First-principles data

Compound; Symmetry; Method; Remark; Result; experiment
chalcopyrite cadmium germanium arsenide; I-42d; DFT-PBEsol; without LO-TO splitting; maximum zone-center phonon frequency (no LO-TO splitting) 261 cm-1; highest zone-centre phonon = 274 cm⁻¹ (at room temperature, by Raman scattering, on a slice of an ingot)
hexagonal FeN3Sr3; P63/m; DFT-PBEsol; not the ground state; magnetic moment per atom 0.3 μB/atom; -